- Cd3Pb (Pm-3m): MACE-MPA-0 (machine-learned potential) formation energy per atom 0.05 eV/atom
- ZnTe: PET-OMAD-S (machine-learned potential) Voigt–Reuss–Hill shear modulus 23.45 GPa, polycrystalline Young's modulus (Hill) 60.68 GPa, elastic stiffness constant C<sub>11</sub> 69.01 GPa, elastic stiffness constant C<sub>12</sub> 39.19 GPa, elastic stiffness constant C<sub>44</sub> 31.76 GPa, Poisson's ratio from the Hill-averaged bulk and shear moduli 0.294; vs experimental value: shear modulus = 23.5 GPa, Young's modulus = 61.1 GPa, C11 = 71.3 GPa (300 K), C12 = 40.7 GPa (cubic), C44 = 31.3 GPa (B3, single crystal, 295 K), Poisson's ratio = 0.3
- SrCP<sub>2</sub> (R-3m, #166): rev-vdW-DF2 harmonic mean of the directional hole effective masses 0.250 mₑ, elastic stiffness constant C<sub>11</sub> 32.39 GPa, elastic stiffness constant C<sub>12</sub> 24.69 GPa, elastic stiffness constant C<sub>13</sub> 24.75 GPa, elastic stiffness constant C<sub>33</sub> 58.13 GPa
- GeSiC2 (P-6m2), -3% uniaxial strain along [1-100]: PET-OMat-S+D3(BJ) (machine-learned potential) energy difference ΔE with respect to the unstrained lattice 14.21 meV/atom, longitudinal stress in uniaxial tension (+) or compression (−) -11.27 GPa
- MgZnO2 (P-6m2), +2% uniaxial strain along [1-100]: rigid-ion Morse (force field) softest optical mode frequency at q = 0 (negative if unstable) 215.7 1/cm
- WC-type MoP, at a pressure of 16 GPa: r2SCAN volume per atom 13.6 Å³ per atom; vs experimental value: MoP (P-6m2) at ambient pressure: volume = 14.35 Å³/atom (diffraction)
- wurtzite BP (P6<sub>3</sub>mc, #186): PBEsol computed lowest direct bandgap 2.690 eV; vs experimental value: BP (F-43m): smallest direct gap = 4.25 eV (film, photo- and electroreflectance)
- wurtzite BeO (P63mc), at 12 GPa: PET-OMAD-S (machine-learned potential) volume per atom 6.5 Å³ per atom; vs experimental value: BeO (P63mc) at ambient pressure: volume = 6.90 Å³/atom (diffraction)
- WTa<sub>2</sub>Pt (P4/mmm, #123): PW91 volume per atom 17.0 Å³ per atom
- α-Zr<sub>2</sub>N<sub>2</sub>S, at a pressure of 4 GPa: B3LYP computed energy gap 1.93 eV; vs experimental value: Zr2N2S (P63/mmc): optical gap = 2.9 eV (film, nanostructure, 99 nm, ellipsometry)
- ordered Sn<sub>0.5</sub>Si<sub>0.5</sub>O<sub>2</sub> (I-4, #82): RPBE average electron effective mass 0.62 mₑ
- YGaN2 (P-4m2): PBE0 computed energy gap 2.35 eV